compound  symmetry  system  functional  remark  theoretical energy band gap [eV]  expt.
AuSeO3  P21/m, monoclinic  -  HISS  -  0.00  -
Ga2ZnPtBa  I-4m2, tetragonal  -  rMS-RPBEl  -  0.00  -
GaAlRu2  P4/mmm, tetragonal  -  r²SCAN-L  -  0.00  -
ZnPb2O2I2  C2/m, monoclinic  at the lattice parameters of Pb2CdO2I2  rVV10  -  1.91  -
Al3Ni2Ta  P4/mmm, tetragonal  -  HSE06  -  0.00  -
PbCs2ClI3Br2  Fmm2, orthorhombic  -  HISS+SOC  -  0.45  -
Al6PAs5  P-4m2, tetragonal  -  r²SCAN0  -  2.89  -
CdCN2 (cadmium cyanamide)  R-3m, rhombohedral  under uniaxial strain of +0.75% in the [11-20] direction  HSE06  -  3.62  -
TiCsO6Br  P312, trigonal  at the lattice parameters of CsTiO6I  HSE06  -  2.49  -
SiO2 (silica)  P21/c, monoclinic  -  r²SCAN+D3(BJ)-ATM  -  6.44  SiO2 (amorphous): band gap = 8.9 eV (approximate)
MgS2  Pa-3, cubic  under biaxial strain of -1% in the (001) plane  r²SCAN0  doubtful: the step to a band edge, which was taken from another method's bands, may not hold here  4.64  -
Al2AuZr  P4/mmm, tetragonal  -  HSE06  -  0.00  -
Pb2SSe  C2/m  -1% biaxial strain in the (001) plane  HSE12s  -  0.53  unstrained PbS0.5Se0.5 (alloy, Fm-3m): band gap = 0.33 eV (300 K)
Ag4I3Br  I-42m  -  GFN1-xTB (tight binding)  -  2.65  -
RbBrCl2  P63/mmc  -  HSE06  -  3.80  -
Pt10RhIr  C2/m, monoclinic  under biaxial strain of +1.5% in the (001) plane  HSE12  -  0.00  -